h-BN (P63/mmc) by r2SCAN => conduction-band effective mass 0.55 m_e
NaY$_2$FeO$_6$ (R$\bar{3}$) by SevenNet-l3i5 (machine-learned potential) => polycrystalline shear modulus in the Voigt-Reuss-Hill approximation 22.29 GPa, Young's modulus (Voigt–Reuss–Hill average) 60.47 GPa, elastic tensor component C$_{11}$ 162.7 GPa, elastic tensor component C$_{12}$ 72.06 GPa, elastic tensor component C$_{13}$ 19.15 GPa, elastic tensor component C$_{33}$ 113.2 GPa
CaPd$_2$Ge$_2$ (I4/mmm) by PBE => average volume per atom 19.3 A^3/atom
HfPt$_3$Se$_8$, freestanding sheet, +0.8% biaxial strain in its plane by PET-OMat-S (machine-learned potential) => elastic strain energy 1.103 meV per atom, average in-plane stress (tensile positive) 0.552 N/m
trigonal GST-225 by PBE0@PBE (remark: doubtful: the k-points may have missed a band edge, or a crossing of bands) => computed bandgap energy 1.00 eV [experiment: optical gap 0.5 eV (hexagonal)]
RuFe$_2$Pt (P4/mmm), on the lattice of RuFe2Ni by PBEsol => magnetization M 1.42 μB per atom
cubic ZIS by PET-OMat-S (machine-learned potential) => average volume per atom 22.1 A^3/atom [experiment: volume 21.21 Å³/atom (diffraction)]
zincite (zinc(II) oxide) by PET-MAD-S 1.6 (machine-learned potential) => average volume per atom 11.8 A^3/atom [experiment: volume 11.90 Å³/atom (293 K, diffraction)]
alpha-aluminium phosphate, +2% biaxial strain in the (0001) plane, other dimensions held by PBE => elastic strain energy 1.886 meV per atom, mean in-plane normal stress in the tension-positive convention 1.252 GPa
Zr$_5$SnN$_6$ (C2/m) by PBEsol => ρ 7.437 g/cm3, average nearest-neighbour interatomic distance 2.292 angstrom, unit cell dimension a 5.636 angstrom, unit cell dimension b 9.759 angstrom, length of lattice vector c 5.669 angstrom, conventional-cell β 109.3 degrees
InGaN2 (P3m1) by GW (G₀W₀@PBE) => computed minimum direct energy gap 0.693 eV [experiment: In0.5Ga0.5N (alloy, wurtzite, P63mc): band gap 1.75 eV (film, 295 K, optical absorption)]
ruthenium monosilicide (RuSi) (Fm$\bar{3}$m) by SCAN => enthalpy of formation 0.08 eV/atom [experiment: RuSi (phase not stated): formation enthalpy -84.098 kJ/mol, or -0.43581 eV/atom]
As$_2$SeTe$_2$ (R3m) by PBE+D4 (remark: without LO-TO splitting) => maximum zone-center phonon frequency (no LO-TO splitting) 211 cm⁻¹
tetragonal germania by GW (G₀W₀@PBE) => computed bandgap energy 3.28 eV [experiment: band gap 4.68 eV (rutile)]
NiAs$_2$O$_4$ (P4$_2$/mbc) by CHGNet 0.3.0 (machine-learned potential) => average volume per atom 14.6 A^3/atom
Ga$_2$AsBi (P$\bar{4}$m2) by PBE (remark: without LO-TO splitting) => maximum zone-center phonon frequency (no LO-TO splitting) 197 cm⁻¹
phi-AgIn$_2$, +1.6% biaxial strain in the (001) plane, other dimensions held by PBEsol (remark: doubtful: the k-mesh, or the interpolation on it, may be too coarse) => electronic density of states near the Fermi level (within about 0.2 eV) 0.421 states/eV per atom
PtRu$_3$ (R$\bar{3}$m), on the lattice of PtNi3 by PBEsol => average nearest-neighbour interatomic distance 2.506 angstrom, average Ru-site bond length (12 nearest neighbors) 2.556 angstrom
In3Al2Sb5 (Imm2) by r2SCAN => computed minimum direct energy gap 0.744 eV
ordered MoS$_{0.25}$Se$_{1.75}$ (P3m1), -1.5% biaxial strain in the (0001) plane by GLLB-SC => computed minimum direct energy gap 1.452 eV
MgCu$_2$O$_3$ (Pmmn), -1.5% biaxial strain in the (001) plane by PBEsol => computed bandgap energy 0.00 eV [experiment: unstrained MgCu2O3 (Pmmn): band gap 1.0 eV]
barium aluminum tantalate (Ba$_2$AlTaO$_6$) (P4/mmm) by RPBE => computed minimum direct energy gap 1.430 eV
Nb4Cr2Ga5 (Ibam) by PBE => largest single-site spin moment (m$_{max}$) 0.000 μ_B
WReTe4 (P-6m2) by LDA => magnetization M 0.01 μB per atom